HSEsol run on 2H-CuGaO2 (P63/mmc) finished: calculated direct band gap = 3.770 eV; vs experimental value: CuGaO2 (Pna21): optical gap = 1.47 eV (at an unstated temperature, by diffuse reflectance, on a powder)
MACE-MPA-0 (machine-learned potential) run on ordered Al3Si0.5Ge0.5 (P-6m2, #187) finished: compression modulus = 64 GPa
PBE run on NaAu2 (I41/amd), neutral Au vacancy, under -0.5% of biaxial strain in the (001) plane, 24-atom cell, Na-rich finished: E_form = 0.37 eV
PBE+D3 run on chalcopyrite ZnGeP2 (I-42d), (110) surface, 5.8 Å film finished: ionization energy = 5.37 eV
PBE run on CuPt-ordered InGaP2 (R3m), Hg substituting for In, 1 in 7 finished: unit-cell edge length a = 4.034 angstrom, c lattice constant = 20.04 angstrom, mean dopant-site bond length (CN = 4) = 2.531 angstrom, per-atom volume change ΔV/V_0 = -0.404 %
r2SCAN+D3(BJ) run on CdZnCl4 (C2/m) (remark: doubtful: it includes the strain energy of another functional's geometry) finished: enthalpy of formation = -1.36 eV per atom
PBEsol run on Mg2Zn2SnSiO8 (Imm2) finished: alloy formation enthalpy from the Imma parent compounds MgZnSnO4 and MgZnSiO4 = 27.30 meV/atom
r2SCAN run on Zr, (11-20) film, about 8 Å thick, with Hf for the outermost Zr finished: work function φ = 3.16 eV
HSE06 run on Cd1 H2 (111) (Fm-3m, #225), t_film = 14.6 Å finished: calculated energy band gap = 0.00 eV
PBE+D3(BJ) run on As1 B1 Ga1 Sb1 (11-20) (R3m, #160), t_film = 5.7 Å finished: work function φ = 4.92 eV
PBEsol run on Cs1 I6 Rb1 Sn1 (F-43m, #216) finished: compression modulus = 12 GPa
PBEsol run on NbPt2 (Immm), (110) surface, 9.1 Å film finished: density of states N(E) averaged over approximately E_F ± 0.2 eV = 0.626 states/eV per atom
PBE run on aluminum antimonide, thin (100)-oriented layer, ~14 Å thick finished: unit-cell edge length a = 3.139 angstrom, unit-cell parameter b = 5.466 angstrom, average nearest-neighbour interatomic distance = 2.809 angstrom, out-of-plane distance between the outermost atoms = 11.24 angstrom
PBEsol run on ScNi2 (Fd-3m), Fe substituting for Ni, 1 in 16 finished: density of states N(E) averaged over approximately E_F ± 0.4 eV = 0.826 states/eV per atom, degree of spin polarisation around E_F = -9.93 %, net μ_spin per cell = 2.263 μ_B, largest local magnetic moment (spin contribution) = 1.923 μ_B
r2SCAN run on C1 Ge3 Si2 (P3m1, #156) finished: unit-cell edge length a = 3.718 angstrom, c lattice constant = 9.176 angstrom
HSE03 run on CuAu-ordered InGaSb2 (P-4m2), neutral In vacancy, 32-atom cell finished: calculated highest occupied to lowest unoccupied eigenvalue gap = 0.000 eV, net μ_spin per cell = 3 μ_B, largest local magnetic moment (spin contribution) = 0.195 μ_B